Task: estimate the DD-RSH-CAM result for Cs3KLi2P2 [Pm].
Answer: calculated VBM–CBM gap 2.00 eV

Q: What does mBEEF give for karrooite (magnesium dititanate) [Cmcm]?
A: The calculated VBM–CBM gap is 3.33 eV.
As measured, it has a band gap of 3.4 eV (pseudobrookite).

Q: What does GW (G0W0@r²SCAN) give for LaBaNaBr6 [P3]?
A: The calculated VBM–CBM gap is 6.41 eV.

Q: What does HSE06 give for magnesium tantalate (MgTa2O6) [C2/m]?
A: The calculated VBM–CBM gap is 6.16 eV.
Experimentally, MgTa2O6 (P42/mnm) has an optical gap of 4.28 eV (at an unstated temperature, from the absorption edge in transmission, on a single crystal).

Q: What does DD-RSH-CAM give for wurtzite-stannite copper zinc silicon sulfide?
A: The calculated VBM–CBM gap is 3.31 eV.
In experiments on it, the band gap is 2.94 eV (orthorhombic, wurtzite-derived).

Task: estimate the SCAN0 result for calcium metavanadate (CaV2O6) [C2/m].
Answer: calculated VBM–CBM gap 5.46 eV

Task: estimate the GW (G0W0@r²SCAN) result for Al2TeSe [R3m] (on the lattice of Ga2TeSe).
Answer: calculated VBM–CBM gap 1.80 eV

Task: estimate the HSE06 result for Al3Ga2P3As2 [Imm2] (at 1 GPa).
Answer: calculated VBM–CBM gap 2.11 eV

Task: estimate the HSEsol result for InSc2Li [Cmcm].
Answer: calculated VBM–CBM gap 0.00 eV

Task: estimate the HSE06 result for Bi3Y3La3Te2Se [Cm] (at 3 GPa).
Answer: calculated VBM–CBM gap 0.00 eV

Q: What does PBEsol give for macedonite (lead titanate) (+2.4% shear strain between [100] and [001])?
A: The calculated VBM–CBM gap is 1.73 eV.

Q: What does r²SCAN0 give for Al2TlIn2Sb5 [Imm2] (at 3 GPa)?
A: The calculated VBM–CBM gap is 1.61 eV.

Task: estimate the HISS result for rock-salt GaTe [Fm-3m].
Answer: calculated VBM–CBM gap 0.00 eV
Experimentally, GaTe (layered, C2/m) has a band gap of 1.8 eV (0 K).

Task: estimate the BEEF-vdW result for HfSeTe [P-3m1].
Answer: calculated VBM–CBM gap 0.00 eV

Task: estimate the HSE03 result for MgCdCu4O6 [Pmm2] (remark: doubtful: a missing or small moment may come from starting with too little spin, or none).
Answer: calculated VBM–CBM gap 0.00 eV

Task: estimate the v2-sregTM result for CaMnSn [P4/nmm] (remark: not the ground state).
Answer: calculated VBM–CBM gap 0.00 eV

Q: What does SCAN give for Al4N2AsSb [Pmm2]?
A: The calculated VBM–CBM gap is 0.00 eV.

Q: What does DSH give for Tl3SO4F [P-43m] (on the lattice of Cs3SO4F)?
A: The calculated VBM–CBM gap is 5.10 eV.

Q: What does r²SCAN+D3(BJ) give for thionyl chloride (SOCl2) [P2_1/m]?
A: The calculated VBM–CBM gap is 3.64 eV.

Q: What does HSE06 give for SnAg2MgSe4 [P-42m] (+1.5% uniaxial strain along [001])?
A: The calculated VBM–CBM gap is 0.98 eV.

Task: estimate the LDA result for Nb2TaSe6H3 [Cm].
Answer: calculated VBM–CBM gap 1.37 eV

Task: estimate the DD-r²SCANH result for orthorhombic BaSi2 [Pnma].
Answer: calculated VBM–CBM gap 1.41 eV
In experiments on it, the band gap is 1.3 eV (orthorhombic, BaSi2 type, 300 K, indirect; one of two listed values).

Q: What does r2SCAN give for Hg4Ag2B2Se3S5 [P1]?
A: The calculated VBM–CBM gap is 0.68 eV.

Q: What does HSE06 give for GeSiC2 [P-4m2] (+1% biaxial strain in the (001) plane)?
A: The calculated VBM–CBM gap is 2.41 eV.